DFT results

[vdW-DF2] orthorhombic intermetallic MgCuAl [No. 74], P = 15 GPa: average volume per atom = 14.3 Å^3/atom
[r²SCAN] orthorhombic intermetallic MgTiZrPd [No. 35]: average volume per atom = 18.8 Å^3/atom
[r²SCAN] NiZnGaAl [F-43m]: average volume per atom = 13.3 Å^3/atom
[TM] rhombohedral tellurium(VI) oxide [No. 167]: average volume per atom = 11.4 Å^3/atom; vs experimental value: volume = 11.35 Å³/atom (diffraction)
[GGA-PBEsol] monoclinic Ga2Cu2Se3Te [No. 5]: average volume per atom = 22.7 Å^3/atom
[WC] tetragonal ZrTiGe2As2 [No. 99]: average volume per atom = 17.4 Å^3/atom
[GGA-PBEsol] KIF2 [P63/mmc], +3% biaxial strain in the (10-10) plane: average volume per atom = 26.3 Å^3/atom
[HISS+SOC] orthorhombic MgSe2 (magnesium selenide) [No. 58]: average volume per atom = 23.0 Å^3/atom